Calculated properties

orthorhombic Mn3Nb3Si2Zn [#62] | DFT-r2SCAN | shear modulus: 87 GPa | modulus of elasticity: 218 GPa
monoclinic Pt2Sc5 [#15] | DFT-r2SCAN | volume: 21.8 Å³ per atom
LaScCo2C2 [P-4m2], (101) surface, no spin | DFT-PBEsol | surface energy: 1.67 J/m2
triclinic Ba3Cu2Se4Sr [#1] | DFT-r2SCAN | volume: 30.2 Å³ per atom
Zn5Se4S [R3m] | DFT-HSE06 | calculated smallest direct gap: 2.50 eV | calculated fundamental gap including spin–orbit effects: 2.36 eV; vs expt.: ZnS0.2Se0.8 (P63mc): band gap 2.84 eV (nanostructure, UV-vis absorption edge)
Zn2InN [P21/m] | DFT-r2SCAN | formation energy: 0.03 eV atom⁻¹
LiLa2FeO6 [R-3] | r2SCAN+U | formation energy: -2.76 eV atom⁻¹
orthorhombic CeO6PaY [#65] | the RPA on the bulk modulus (on r2SCAN's orbitals) | bulk modulus in the random-phase approximation: 217 GPa
HfTcSb [F-43m], (110) surface | DFT-r2SCAN | surface energy: 1.25 J/m2
monoclinic Mg3O4V [#13] | DFT-r2SCAN | K_0: 172 GPa
orthorhombic AlBiK [#57] | DFT-r2SCAN | volume: 34.2 Å³ per atom
pyrochlore Lu2O7V2 | DFT-r2SCAN | shear modulus: 99 GPa | modulus of elasticity: 258 GPa
rhombohedral Nb2PdSc [#166] | the learned potential PET-MAD, at its own relaxed structure and not DFT's | equilibrium volume predicted by a machine-learned interatomic potential: 18.68 Å³ per atom | E_f (MLIP energies, MLIP-relaxed geometries): -0.172 eV atom⁻¹ | machine-learned force field energy above the hull of competing phases at MLFF-optimised geometries: 293 meV per atom
Rh5V3O16 [Cmmm] | r2SCAN+rVV10 | formation energy: -1.64 eV atom⁻¹
triclinic BaGa4HfO24Sr6Ta4 [#1] | DFT-r2SCAN | formation energy: -3.03 eV atom⁻¹
MgMo2O4 [P2/m] | r2SCAN+U | ρ_calc: 5.68 g/cc
hcp Zr, ISPIN = 1 | DFT-r2SCAN | volume: 23.5 Å³ per atom; vs expt.: Zr (P63/mmc): volume 23.28 Å³/atom (diffraction)
Cu5MoO4 [P-1] | DFT-r2SCAN | ρ_calc: 6.89 g/cc | E_coh per atom: 4.60 eV atom⁻¹ | density of states at the Fermi energy: 0.179 per eV per atom
tetragonal Ba3Cd2O5P2Sc2 [#139], (105) face | DFT-r2SCAN | E_vac − E_VBM: 2.83 eV
cubic Fe2H2MnMo3N [#227], double counting: fixed, bands: r2scan, kelvin: 600 | r2SCAN+DMFT at 600 K with a fixed double counting, paramagnetic | energy gap from paramagnetic DMFT: 0.0 eV | largest long-lived local moment along one axis in paramagnetic DMFT: 0.92 μB | largest equal-time local moment ⟨m_z²⟩^(1/2) from dynamical mean-field theory (DMFT): 2.28 μB
monoclinic B2MoTc2 [#12], (31-2) face | DFT-PBEsol | E_vac − E_F: 5.00 eV
orthorhombic Cu2GaGe [#59] | DFT-r2SCAN | volume: 15.1 Å³ per atom
Ta7Bi [P4/nmm], no spin | r2SCAN+rVV10 | ρ_calc: 15.71 g/cc | E_coh per atom: 7.60 eV atom⁻¹ | density of states at the Fermi energy: 0.977 per eV per atom
Ta3V [Pm] | DFT-r2SCAN | volume: 17.1 Å³ per atom